DFT (PBE) run on CsCl-type InPd finished: volume per atom = 18.1 Å^3/atom
DFT-LDA run on Ag-Ni-Sn compound Ag2NiSn (Fm-3m) finished: volume per atom = 15.9 Å^3/atom
DFT (PBE) run on TiCrN2 (titanium chromium nitride) (P4/mmm) finished: volume per atom = 9.3 Å^3/atom
DFT (PBEsol) run on CaCu5-type Co5La finished: volume per atom = 13.8 Å^3/atom; vs lab value: volume 14.96 Å³/atom (diffraction)
MACE-MPA-0+D3(BJ) (machine-learned potential) run on TaLi2SbO6 (R-3) finished: volume per atom = 10.6 Å^3/atom
r2SCAN meta-GGA run on Ga2In3P3As2 (Imm2) finished: volume per atom = 24.5 Å^3/atom
DFT (PBEsol) run on TaGe2 (tantalum germanide) (Fddd) finished: volume per atom = 15.9 Å^3/atom; vs lab value: TaGe2 (P6222): volume 15.79 Å³/atom (diffraction)
r2SCAN meta-GGA run on SnGeSi2O8 (P3) finished: volume per atom = 18.1 Å^3/atom
DFT-LDA run on rock-salt PbTe (Fm-3m) finished: volume per atom = 32.5 Å^3/atom; vs lab value: volume 33.60 Å³/atom (diffraction)
MACE-MPA-0 (machine-learned potential) run on KTiO3 (P4mm) finished: volume per atom = 15.6 Å^3/atom
DFT (PBEsol) run on C40 TaSi2 finished: volume per atom = 14.4 Å^3/atom; vs lab value: volume 14.47 Å³/atom (diffraction)
DFT-LDA run on LiTaO3 (lithium tantalum oxide) (R-3c) finished: volume per atom = 10.2 Å^3/atom; vs lab value: LiTaO3 (R3c): volume 10.56 Å³/atom (diffraction)
RPBE run on wurtzite GaN (P63mc), +1.5% uniaxial strain along [11-20] finished: volume per atom = 12.1 Å^3/atom; vs lab value: unstrained GaN (P63mc): volume 11.52 Å³/atom (diffraction)
PET-MAD-S 1.6 (machine-learned potential) run on Y2Sc2Al3N7 (R-3m) finished: volume per atom = 10.9 Å^3/atom
DFT (PBE) run on rock-salt ScSb finished: volume per atom = 25.6 Å^3/atom; vs lab value: volume 24.87 Å³/atom (diffraction)
WC run on HfSiO4 (Cmmm) finished: volume per atom = 10.2 Å^3/atom; vs lab value: HfSiO4 (I41/amd): volume 10.73 Å³/atom (diffraction)